Simulation summary

When the (10-10) surface plane of trigonal Sr2PtIn6 intermetallic (space group P-3m1) (film thickness 11.4 Å) is calculated with HSE06 (remark: doubtful: it includes the strain energy of another functional's geometry), the γ_surf is 0.51 J/m2.
When chalcopyrite lithium gallium ditelluride (space group I-42d) is calculated with LDA, the calculated VBM–CBM gap is 1.65 eV. Experimentally, it has a band gap of 2.41 eV.